How well do first-principles methods describe C5H5BF4KNO (Pbcm)?

Volume. Calculations give 11.08 Å³/atom with r²SCAN+rVV10. Experiment gives 11.51 Å³/atom (98 K, diffraction).